1. W7Al (Im-3m): r2SCAN theoretical band gap E_g 0.00 eV
2. BeZnSi2P4 (I-42m), temperature: 600, bands: hse06, carriers: electrons, doping: 19: perturbation theory (r2SCAN) electronic contribution to the dielectric constant as entered in AMSET 9.1
3. sodium indate (R-3m): HSE06 theoretical smallest direct gap 3.67 eV; vs lab value: band gap = 3.9 eV (rhombohedral delafossite, powder, diffuse reflectance spectroscopy)
4. ordered MgSe0.75S0.25 (R3m): r2SCAN aa component of the lattice thermal conductivity tensor at 300 K (BTE with r2SCAN force constants) 19.09 W/m·K, BTE-calculated b-direction phonon thermal conductivity κ_ph at 300 K in r2SCAN 19.09 W/m·K, lattice thermal conductivity along [001] at 300 K obtained by solving the BTE with r2SCAN force constants 12.88 W/m·K, phonon mean free path at 50% cumulative lattice thermal conductivity at 300 K (BTE, r2SCAN) 78.1 nm, directionally averaged lattice thermal conductivity κ_l at 300 K for a monoisotopic composition (Peierls–Boltzmann equation, r2SCAN) 18.29 W/m·K, fractional four-phonon contribution to the inverse lifetime of heat-carrying phonons at 300 K from Boltzmann transport theory at the r2SCAN level 13.2 %